AlCl₃ (C2/m), -1% (001) biaxial strain
functional: PBE+D3(BJ)
lowest optical-branch frequency at the BZ center (negative for an imaginary mode): 116.7 cm^-1
direction-averaged optical dielectric constant: 3.142

MoTi₂CN₂ (P3̄m1), uniaxial strain ∥ [11̄00]: +2.4%, transverse dimensions constant
functional: r²SCAN
mean NN distance: 2.134 angstrom
shortest N–neighbor distance in the first coordination shell: 2.119 angstrom
longest N bond length in the first coordination shell: 2.284 angstrom

Ta₂AsP (Imm2), +0.8% (100) biaxial strain
functional: GGA-PBEsol
longest Ta bond length in the first coordination shell: 2.610 angstrom
out-of-plane strain ε_⊥ for the (100) orientation: -0.677 %

ScAuO₂ (R3̄m)
functional: PET-OMat-S (machine-learned potential)
cell volume per atom: 14 A^3/atom

LiCuBr2 (P-4m2), -0.75% biaxial strain in the (001) plane
functional: PBE+D3(BJ)
energy relative to the unstrained structure: 0.203 meV per atom
average in-plane stress (σ_xx + σ_yy)/2 (tensile > 0): -0.198 GPa

BaNi2As2 (C2/m), -1.6% biaxial strain in the (001) plane
functional: WC
density of states N(E) averaged over approximately E_F ± 0.2 eV: 0.687 states/eV per atom

Sc3AlO6 (Cm)
functional: GGA-PBEsol
ΔE_f: -3.4 eV atom⁻¹

Zn₂NCl (P3m1), ε_biax = +2% in the (0001) plane, all other strains zero
functional: PBE+D3(BJ)
remark: without LO-TO splitting
top zone-centre optical mode: 585 cm^-1

VTiO₄ (I4̄m2), relaxed from F₂₂₂
functional: r²SCAN+D3(BJ)-ATM
net magnetization: 0.2 μ_B/atom

CrN (I4/mmm)
functional: GGA-PBE
remark: doubtful
density of states N(E) averaged over approximately E_F ± 0.4 eV: 0.577 states/eV per atom

ZrF4 (P2/c)
functional: HSE06@PBE
calculated electronic band gap: 8.3 eV

8H-SiC, +2% (0001) biaxial strain
functional: GGA-PBEsol
cell volume per atom: 11 A^3/atom
expt.: unstrained SiC (8-layer polytype, P63mc): volume 10.34 Å³/atom (diffraction)

ScTlRb₂Cl₆ (Fm3̄m)
functional: GGA-PBEsol
ΔE_f: -1.9 eV atom⁻¹

NiO (P4/nmm)
functional: r²SCAN+rVV10
density of states N(E) averaged over approximately E_F ± 0.4 eV: 0.655 states/eV per atom

Ni₄SiGe (P6̄m2)
functional: GGA-PBEsol
ΔE_f: -0.5 eV atom⁻¹

TaLaBa₂O₆ (R3̄), +4.5% (0001) biaxial strain
functional: PW91
electron effective mass: 0.73 m₀

ScInO₃ (P6₃/mmc), in the unit cell of InGaO₃
functional: GGA-PBEsol
remark: without LO-TO splitting
top zone-centre optical mode: 738 cm^-1

NbZrCrN3 (I4mm)
functional: PET-OMat-S (machine-learned potential)
cell volume per atom: 11 A^3/atom

LiBrF (I4/mmm)
functional: GGA-PBEsol
ΔE_f: -1.8 eV atom⁻¹

La₂ZnP₂Te (P6̄m2)
functional: PET-OMat-S (machine-learned potential)
compression modulus: 46 GPa

Cr₂Rb₄O₅ (Cm)
functional: PBE+U
highest spin magnetic moment among all atomic sites: 2.780 μ_B

matlockite-type SrFCl (P4/nmm), +3% uniaxial strain along [100], other dimensions held
functional: PET-MAD-S 1.6 (machine-learned potential)
energy relative to the unstrained structure: 4.853 meV per atom
uniaxial stress σ (positive in tension): 2.549 GPa

TiZrSr₂O₆ (P4/mmm)
functional: PW91
calculated minimum direct band gap: 2.146 eV

ScAuSe₂ (I4₁/amd)
functional: PET-MAD-S 1.6 (machine-learned potential)
remark: without LO-TO splitting
top zone-centre optical mode: 212 cm^-1

HfSSe (P2/m), +1% uniaxial strain along [001]
functional: GLLB-SC
calculated electronic band gap: 1.2 eV

GaCu₂ScO₄ (P3̄m1)
functional: GGA-PBE
lowest optical-branch frequency at the BZ center (negative for an imaginary mode): 52.38 cm^-1

Sr₂SbCl (P3m1)
functional: GGA-PBE
lowest optical-branch frequency at the BZ center (negative for an imaginary mode): 68.24 cm^-1

WS₂, 2D sheet, biaxial in-plane strain ε = +3%
functional: GGA-PBE
lowest optical-branch frequency at the BZ center (negative for an imaginary mode): 278.6 cm^-1

RuTiHf₂N₄ (Pmmm)
functional: GGA-PBE
cell volume per atom: 11 A^3/atom

V₆PN₂ (P3̄1m)
functional: MACE-MPA-0 (machine-learned potential)
lowest optical-branch frequency at the BZ center (negative for an imaginary mode): 61.29 cm^-1

ReWS₂Se₂ (R3m)
functional: r²SCAN
calculated electronic band gap: 0.0 eV

HfZrSiGe (Pmm2)
functional: GGA-PBEsol
density of states N(E) averaged over approximately E_F ± 0.2 eV: 0.379 states/eV per atom